First-principles data

crystal  space group  system  experiment  functional  remark  result
BaTl2S2Se2  Cccm  -  -  rMGGAC  -  calculated band gap 2.0 eV
H5NBr2  Imm2  at 6 GPa  -  LDA  -  volume per atom 12 Å3/atom
Sc-Hf-Cu compound ScHfCu₄  P4/mmm, no. 123  at the lattice parameters of ScHfAu₄  -  r²SCAN  doubtful  c-axis Drude plasma frequency 2.159 eV; bulk resistivity × MFP, c direction 64.95 10⁻¹⁶ Ω m²
LiGeP2  I-42d  -  -  r²SCAN  -  volumetric mass density 2.838 g/cm^3; mean nearest-neighbour (NN) spacing 2.358 Å; lattice parameter a 5.822 Å; cell length c 9.773 Å; mean distance between the lithium site and the 4 closest atoms 2.471 Å
CuAlSiSe₄  I-4, no. 82  -  -  HSE06  without LO-TO splitting  highest-frequency Γ mode without LO–TO splitting 428 cm⁻¹
indium gallium phosphide (InGaP₂)  R3m, no. 160  -  -  r²SCAN  -  volumetric mass density 4.453 g/cm^3; mean nearest-neighbour (NN) spacing 2.423 Å; lattice parameter a 4.014 Å; cell length c 39.52 Å; mean distance between the phosphorus site and the 4 closest atoms 2.464 Å
Ca-Mg-In-Zn compound CaMgInZn₂  F222, no. 22  -  -  LDA  -  volume per atom 21 Å3/atom
ScSi2NbO8  I-4  -  -  PBEsol  -  bulk modulus B0 234 GPa
potassium lanthanum oxide (KLaO₂)  R-3m, no. 166  under 5 GPa  KLaO2 (R-3m) at ambient pressure: volume 18.49 Å³/atom (diffraction)  PBEsol  -  volume per atom 17 Å3/atom
YSc5Al4  P4/mmm  -  -  r²SCAN  -  lattice parameter a 3.371 Å; cell length c 18.63 Å; volumetric mass density 3.307 g/cm^3; mean nearest-neighbour (NN) spacing 2.971 Å
K2NiF4-type Rb₂MgF₄  I4/mmm, no. 139  +2% strain applied along the [100] axis  -  r²SCAN  -  calculated band gap 7.3 eV
Ca-Mg-Al compound CaMg₂Al₂  I4/mmm, no. 139  -  -  TM  -  volume per atom 23 Å3/atom